Q: What does PBE+rVV10L give for Cu6NiPt (No. 123)?
A: The N(E) within ~0.2 eV of EF is 0.495 states/eV per atom.

Task: estimate the AM05 result for ZrGeO4 (Pmn21) (-1.5% biaxial strain in the (100) plane).
Answer: hole effective mass (harmonic mean over directions) 1.741 m_0

Q: What does DFT (PBE) give for O3Rb2Sn2 (No. 166) ((0001)-plane biaxial strain: +1%)?
A: The strain energy per atom is 1.153 meV/atom and the average in-plane stress (σxx + σyy)/2 (tensile > 0) is 0.885 GPa.

Q: What does DFT (PBE) give for AlIn3O6 (No. 146) ((0001)-plane biaxial strain: -1.6%)?
A: The volume is 12 Å³ per atom.

Q: What does HSE06 hybrid DFT give for HfO6Pb2Ti (No. 107)?
A: The computed min. direct gap is 3.799 eV.

Task: estimate the DFT (PBEsol) result for La2MoN4V (No. 187).
Answer: D_calc 8.259 g cm⁻³, average nearest-neighbor distance ⟨dNN⟩ 2.211 Å, lattice parameter along the a axis 3.064 Å, lattice parameter c 11.89 Å and mean distance between the vanadium site and the 6 closest atoms 2.106 Å

Task: estimate the PBE+D3(BJ) result for Cs2CuF6Sb (No. 123) (under 5 GPa pressure).
Answer: volume 17 Å³ per atom

Q: What does HSEsol give for LiMn2NaO4 (No. 3)?
A: The computed Eg is 3.2 eV.

Q: What does PET-OMat-S (machine-learned potential) give for K2NbO6Ta (No. 123) (+1.5% [110]/[001] shear strain)?
A: The strain energy per atom is 0.848 meV/atom and the shear stress component is 1.375 GPa.

Q: What does PET-OMat-S (machine-learned potential) give for Ga2AlN3 (C2/m)?
A: The formation energy is -0.4 eV atom⁻¹.

Task: estimate the HSE06 hybrid DFT result for AlN4Sc2Y (No. 160).
Answer: computed min. direct gap 2.451 eV

Task: estimate the AM05 result for Br3Cl3Cs2Mo (No. 160) (remark: doubtful: it includes the strain energy of another functional's geometry).
Answer: formation energy -1.5 eV atom⁻¹

Q: What does DFT (PBEsol) give for Li2YBiS4 (C2/m)?
A: The volume is 20 Å³ per atom.

Q: What does DFT-LDA give for MgO4Zn3 (No. 156) (uniaxial [1-100] strain of +1.6%)?
A: The electron effective mass is 0.21 m_0.

Task: estimate the vdW-DF-cx result for Cr4SeTe3 (No. 99) (remark: not the ground state).
Answer: volume 21 Å³ per atom

Task: estimate the HSE06@PBE result for a two-dimensional structure of SSeSn (biaxial in-plane strain ε = +1.2%) (remark: doubtful).
Answer: electron affinity (EA) 4.9 eV

Task: estimate the PET-OMAD-S (machine-learned potential) result for ScIn3Al2N6 (Cm) (+3.6% shear strain between [100] and [010]).
Answer: strain energy per atom 3.082 meV/atom and shear stress component 2.041 GPa

Task: estimate the DFT (PBE) result for dhcp Co.
Answer: N(E) within ~0.2 eV of EF 0.884 states/eV per atom, mean carrier speed at the Fermi energy 3.269 10⁵ m/s, spin polarisation near the Fermi level -64.73 % and highest spin moment of any atom 1.673 Bohr magnetons
Measurements on Co (phase not stated) find an ordered moment of 1.71 μB (for Co, net of 3d and 4s parts, neutron diffraction).

Task: estimate the r2SCAN meta-GGA result for BeP2SSc2 (No. 187).
Answer: volume 21 Å³ per atom

Q: What does DFT (PBE) give for GeSi3 (No. 160) ((0001)-plane biaxial strain: +3%)?
A: The computed Eg is 0.4 eV.

Q: What does PET-OMAD-S (machine-learned potential) give for MoN2Nb (No. 164)?
A: The C44 is 255.0 GPa, the VRH Poisson's ratio is 0.246, the isotropic aggregate VP is 8.226 km s⁻¹, the polycrystalline shear wave velocity is 4.771 km s⁻¹ and the elastic-constant Debye temperature TD is 727.0 K.

Task: estimate the DFT (PBEsol) result for Na2YBiSb (P4/nmm).
Answer: volume 29 Å³ per atom

Q: What does DFT (PBE) give for C2CoFeO6 (No. 148) (remark: doubtful: it includes the strain energy of another functional's geometry)?
A: The formation energy is -1.1 eV atom⁻¹.

Q: What does SevenNet-l3i5 (machine-learned potential) give for STl2 (No. 194)?
A: The volume is 28 Å³ per atom.
In experiments on STl2 (R3), the volume is 28.71 Å³/atom (diffraction).